Computed values

r²SCAN run on MgCd3Ta2Pd18 (I4mm) finished: volume = 15.6 Å³ per atom
r2SCAN+D3(BJ) run on Sb2SeTe2 (P2/m, #10) finished: volume = 31.2 Å³ per atom; vs measured: Sb2SeTe2 (R-3m): volume = 30.32 Å³/atom (302 K, diffraction)
r2SCAN+rVV10+SOC run on Tl2CdGeSe4 (I-42m, #121) finished: volume = 26.8 Å³ per atom
PET-OMAD-S (machine-learned potential) run on Ca2LaN2 (R-3m, #166) finished: volume = 21.8 Å³ per atom
r²SCAN run on Rb2TlP (Amm2, #38) finished: volume = 38.1 Å³ per atom
r²SCAN run on AgInSe2 (Fdd2) finished: volume = 28.1 Å³ per atom; vs measured: AgInSe2 (I-42d): volume = 27.00 Å³/atom (diffraction)
PBEsol run on In4GaNAs4 (I-4, #82) finished: volume = 24.0 Å³ per atom
BEEF-vdW run on Y3Ga2SnGe (Cm, #8) finished: volume = 23.7 Å³ per atom
LDA run on HfZrW4 (F-43m, #216) finished: volume = 17.6 Å³ per atom
PBEsol run on NbTi2SiC4 (Pm, #6) (remark: doubtful: a reported test of magnetic order or of stability may not show what is said of it) finished: volume = 11.4 Å³ per atom
r²SCAN run on Ca2MgTe2S (Immm) finished: volume = 27.7 Å³ per atom
HSE06 run on TiMnO4 (P2/c, #13) (remark: not the ground state) finished: volume = 9.6 Å³ per atom
PET-MAD-S 1.6 (machine-learned potential) run on Sc2RhPd (Immm, #71) finished: volume = 17.2 Å³ per atom
PBEsol run on MgHf5Ni6 (Immm, #71) finished: volume = 15.3 Å³ per atom
PBEsol run on Pt2Pd2Ni5 (C2/m, #12) finished: volume = 12.5 Å³ per atom
PET-OMat-S (machine-learned potential) run on full-Heusler YPd2Sn finished: volume = 19.6 Å³ per atom; vs measured: volume = 18.81 Å³/atom (diffraction)